FeCo2Pt (space group Pmm2), +2.4% uniaxial strain along [010] / PBEsol / distance from Fe to its farthest first-shell neighbor 2.623 Å / strain averaged over the two transverse directions -0.569 %
Mg2BrCl3 (space group Pm) / PBE+D3(BJ) / theoretical electronic band gap 4.91 eV
Ag2CuSb (space group Pmm2) / PBE / mass density 9.010 g/cm3 / nearest-neighbor distance averaged over all atoms 2.846 Å / a 4.614 Å / b-axis length 6.024 Å / length of lattice vector c 5.319 Å / mean bond length between the Sb site and its 12 nearest neighbours 2.991 Å
Co4HfZrSi4 (space group Cmmm), +3.6% shear strain between [010] and [100] / PET-OMat-S (machine-learned potential) / energy relative to the unstrained structure 5.704 meV atom⁻¹ / shear stress τ 3.747 GPa
In2O3 (space group P3_121), +1% biaxial strain in the (11-20) plane / r²SCAN / theoretical electronic band gap 0.78 eV; vs observed: unstrained In2O3 (cubic, Ia-3): band gap = 2.8 eV (direct)
SrCaRu2O6 (space group I-42m), +3% uniaxial strain along [110] / PBEsol / magnetic moment 0.07 μB/atom
Sc3InN4 (space group P4/mmm), +2% uniaxial strain along [100], other dimensions held / LAK / theoretical Eg^dir 0.880 eV
MoRe (space group Cmm2) / PET-OMAD-S (machine-learned potential) / formation enthalpy 0.12 eV atom⁻¹
MoCo3 (space group P-6m2) / PET-OMat-S (machine-learned potential) / formation enthalpy 0.17 eV atom⁻¹; vs observed: MoCo3 (P63/mmc): formation enthalpy = -21.2 kJ/mol (298 K, solid-electrolyte emf data)
PdCoGe2 (space group Pmm2) / PBEsol / formation enthalpy -0.25 eV atom⁻¹
GaAl2N3 (space group C222), +1% biaxial strain in the (100) plane / PBEsol / hole effective mass mh* harmonically averaged over directions 0.609 m_0 / energy relative to the unstrained structure 1.682 meV atom⁻¹ / average in-plane normal stress (+ tensile, − compressive) 2.556 GPa
PbHgTe2 (space group R3m), +2.4% biaxial strain in the (0001) plane / PBE+D3(BJ) / hole effective mass mh* harmonically averaged over directions 0.349 m_0 / energy relative to the unstrained structure 6.433 meV atom⁻¹ / average in-plane normal stress (+ tensile, − compressive) 1.126 GPa
CdI2, 2D sheet, +1.5% biaxial strain in its plane / PBE / theoretical Eg^dir 2.741 eV
Mg2Zn3O5 (space group Imm2), +3% biaxial strain in the (010) plane / r²SCAN / theoretical Eg^dir 1.886 eV; vs observed: Zn0.6Mg0.4O (alloy, wurtzite, P63mc): optical gap = 4.35 eV (film, 298 K, direct-gap plot, excitonic edge, barrier layer, optical transmittance)
PtInSn (space group P4/mmm) / r²SCAN / near-Fermi-level density of states (DOS, window half-width ≈ 0.4 eV) 0.320 states/eV per atom
La3Ge2N3O4 (space group I-4m2) / SevenNet-0 (machine-learned potential) / formation enthalpy -1.84 eV atom⁻¹
CsRbPtCl6 (space group F-43m), at 3 GPa / HSE06@PBE / theoretical electronic band gap 3.04 eV
InAlSb2 (space group P3m1) / LDA / volume 30.9 Å³ per atom
NbWO5 (space group I4mm) / MACE-MPA-0 (machine-learned potential) / volume 19.2 Å³ per atom
AsSbSeTe2 (space group R3m) / LDA / theoretical Eg^dir 0.263 eV
LiCa2Fe2 (space group C2/c) / PBE / max. atomic spin moment ms 2.410 μB
RuPt2NiGe4 (space group Pm), -4.5% uniaxial strain along [010] / PBEsol / distance from Ru to its farthest first-shell neighbor 2.985 Å / strain averaged over the two transverse directions 1.920 %
ZnPtF6 (space group R-3) / PBE / bulk modulus B 33 GPa
Bi2FeAlO6 (space group P4/mmm) / PBE / formation enthalpy -1.52 eV atom⁻¹
MoTe2, 2D sheet, +0.8% biaxial strain in its plane / PBEsol / nearest-neighbor distance averaged over all atoms 2.714 Å / vertical height h between the lowest and highest atoms 4.082 Å / shortest Mo–X distance (X in the first shell) 2.675 Å / distance from Mo to its farthest first-shell neighbor 2.886 Å
TiSiO4 (space group F-43m), at 6 GPa / PBE0 / theoretical electronic band gap 6.84 eV
Na2Mn2AsSb (space group P4mm), +2.4% uniaxial strain along [110] / TPSS / max. atomic spin moment ms 3.573 μB
ZnO (space group P6_3mc) / SevenNet-l3i5 (machine-learned potential) / volume 12.4 Å³ per atom
CsMoF3 (space group Pm-3m) / SCAN (remark: doubtful: it includes the strain energy of another functional's geometry) / formation enthalpy -2.02 eV atom⁻¹
Al / PBE / near-Fermi-level density of states (DOS, window half-width ≈ 0.2 eV) 0.409 states/eV per atom / avg. Fermi velocity vF 14.19 10⁵ m/s / isotropic shear modulus μ (Hill approximation) 27.86 GPa / Hill-averaged Young's modulus 74.74 GPa / Voigt-Reuss-Hill Poisson ratio ν_VRH 0.342 / polycrystalline longitudinal sound velocity 6.522 km/s; vs observed: shear modulus = 25 GPa (fcc, 298 K), Young's modulus = 69 GPa (293 K), Poisson's ratio = 0.355 (298 K), longitudinal speed of sound = 6.26 km/s (polycrystal, 293 K)
CsCl-type MgAg / LDA / near-Fermi-level density of states (DOS, window half-width ≈ 0.2 eV) 0.271 states/eV per atom / avg. Fermi velocity vF 12.84 10⁵ m/s
SnCSi2O8 (space group P3m1), at 3 GPa / HSE06@PBE / theoretical Eg^dir 4.916 eV